- antiperovskite La3InO: optB86b-vdW formation energy -1.52 eV per atom
- CuAlI4 [I-4]: HSE06 theoretical VBM–CBM gap 3.93 eV
- Lu2 Os1 [I4/mmm]: PBE volume per atom 23.4 Å^3/atom
- B2 Co2 Y1 [I4/mmm]: PBE volume per atom 11.9 Å^3/atom [expt.: volume = 11.84 Å³/atom (diffraction)]